Simulation summary

Q: What does r2SCAN+rVV10 give for ZrVTe (P4/nmm)?
A: The net moment is 0.00 μB per atom.

Task: estimate the r2SCAN result for EuOs4Al2Si2 (I4/mmm).
Answer: bulk modulus 176 GPa

Task: estimate the r2SCAN result for YNi4Be4 (I4/mmm).
Answer: net moment 0.00 μB per atom

Task: estimate the r2SCAN+rVV10 result for K2AgNbS4 (I-4).
Answer: volume 27.2 Å³ per atom
Measurements on K2AgNbS4 (Fddd) find a volume of 27.62 Å³/atom (diffraction).

Task: estimate the r2SCAN+U result for MnInBr3 (Pnma).
Answer: density 4.57 g/cm³ and energy above competing phases 0 meV/atom

Q: What does r2SCAN give for VNiB3 (Cmcm)?
A: The net moment is 0.00 μB per atom.

Task: estimate the r2SCAN result for Ba9Sr11O20 (P4/mmm).
Answer: volume 19.1 Å³ per atom

Task: estimate the r2SCAN result for CoSi2 (cobalt disilicide) (I41/acd).
Answer: energy of formation -0.34 eV per atom
In the lab, CoSi2 (Fm-3m) shows a formation enthalpy of -24.6 kcal/mol (298 K).